Cd3HgTe4 [P-43m], at 2 GPa; DFT-PBEsol; calculated E_g^dir 0.356 eV [observed: Cd0.75Hg0.25Te (alloy, F-43m): optical gap = 1.03 eV (film, electrodeposited, annealed at 300 C, optical absorption)]
PtHfS₄ [P2/m], uniaxially strained by -3% along [001]; HSE06@PBE; calculated electronic band gap 1.2 eV
ZrHf₂SiO₈ [P2]; DFT-PBE; m_e* 0.94 m₀
ZrHf₂SSe₅ [P3m1]; DFT-HSE06; calculated E_g^dir 1.669 eV
Cd3ZnS2Se2 [Cmm2]; DFT-PBEsol; lattice parameter a 8.232 Å; lattice constant b 8.292 Å; cell parameter along the c axis 5.843 Å; crystallographic density D_x 5.202 g/cm³; average nearest-neighbor distance 2.445 Å
CdPbSSe [R3m], ε_biax = -1.5% in the (0001) plane; LAK; calculated E_g^dir 2.049 eV
AlHf [P6̄m2], lattice fixed to that of TiAl; PET-OMat-S (machine-learned potential) (remark: without LO-TO splitting); highest optical phonon frequency at Γ 395 cm⁻¹
ordered GaP₀.₇₅Sb₀.₂₅ [Amm2], lattice fixed to that of In₄P₃Sb; DFT-HSE06 (remark: doubtful: the step to a band edge, which was taken from another method's bands, may not hold here); calculated electronic band gap 0.0 eV
Na2SnWO6 [R-3]; DFT-PBEsol; compression modulus 142 GPa
NiZnSiO4 [Pnma]; PBE+U; largest local magnetic moment (spin contribution) 1.810 μB
Hf2ZrGeO8 [P-4m2], at 1.5 GPa; GLLB-SC; calculated E_g^dir 2.589 eV
IrMn₃ [P6₃/mmc], uniaxially strained by +1.5% along [11̄00]; DFT-PBE; mean transverse normal strain -0.406 %
CaFeOS [Cmc21], at 8 GPa; PBE0; magnetic moment 0.0 μ_B/atom
ordered Hf₀.₅Ti₀.₅O₂ [Pc], uniaxially strained by +0.75% along [001]; DFT-PBEsol (remark: doubtful); m_e* 2.79 m₀
CdPb₅Se₆ [C2/m]; DFT-PBEsol; calculated electronic band gap 0.6 eV
Ni2PI [Cm], +2.4% biaxial strain in the (001) plane; PET-MAD-S 1.6 (machine-learned potential); mean atomic volume 18 Å³/atom
ordered Ga₀.₅Al₀.₅P [P4̄m2]; DFT-PBE; mean atomic volume 21 Å³/atom
Ga2Al2NP3 [Cm]; PBEsol+D3 (remark: doubtful: it includes the strain energy of another functional's geometry); relative energy vs. C2 ordering 0.595 meV/atom
delta-MoN [P6₃mc], shear strain of +6.75% between the [0001] and [11̄00] directions; PET-OMAD-S (machine-learned potential); ΔE vs. the undeformed cell 36.47 meV/atom; shear component of the stress tensor 18.25 GPa
W4MnFeB4 [P4/m]; SevenNet-l3i5 (machine-learned potential); mean atomic volume 11 Å³/atom
ScF₃ [P3̄m1], at a pressure of 12 GPa; PET-OMat-S+D3(BJ) (machine-learned potential) (remark: without LO-TO splitting); highest optical phonon frequency at Γ 524 cm⁻¹ [observed: ScF3 (Pm-3m) at ambient pressure: highest zone-centre phonon = 520 cm⁻¹ (powder, infrared absorption band)]
AgI [F4̄3m], ε_biax = -3% in the (001) plane; PBE+D4 (remark: doubtful); average high-frequency dielectric constant 5.151; long-wavelength index of refraction (isotropic average) 2.269 [observed: unstrained AgI (sphalerite, F-43m): refractive index = 2.22 (at 589 nm); unstrained AgI (zincblende, F-43m): electronic permittivity = 4.9]
MgTi [Pm3̄m]; DFT-PBEsol; compression modulus 75 GPa
SnMn₆O₈ [Immm]; PBE+U; magnetic moment 1.2 μ_B/atom
ordered Cd₀.₇₅Zn₀.₂₅S₀.₇₅Se₀.₂₅ [R3m], ε_biax = +2.4% in the (101̄0) plane; DFT-PBE; ΔE vs. the undeformed cell 7.102 meV/atom; ⟨σ_∥⟩ (tension positive) 1.963 GPa
ordered Zn₀.₅Cd₀.₅Te [P4̄m2]; DFT-PBEsol; calculated E_g^dir 0.827 eV
Ge₂MoCrTe₆, free-standing 2D crystal, +2% in-plane uniaxial strain perpendicular to the shortest lattice vector; DFT-PBE; magnetic moment 0.6 μ_B/atom
AgTh₂ [I4/mcm]; optB88-vdW; mean atomic volume 28 Å³/atom [observed: volume = 28.06 Å³/atom (diffraction)]
Fe₃Mn₃HfSiGe₅ [P2], +1.6% biaxial strain parallel to (100), zero out-of-plane strain; MACE-MPA-0 (machine-learned potential); ΔE vs. the undeformed cell 6.785 meV/atom; ⟨σ_∥⟩ (tension positive) 4.732 GPa
Ga₃CuCo [P3m1]; PET-OMat-S (machine-learned potential); compression modulus 111 GPa
AlTi [R3̄m]; revPBE; DOS near E_F (about ±0.2 eV) 1.139 states/eV per atom; mean Fermi velocity ⟨v_F⟩ 2.802 10⁵ m/s
Ge₂TaAsTe₅ [P3m1]; rev-vdW-DF2; ΔE_f 0.0 eV/atom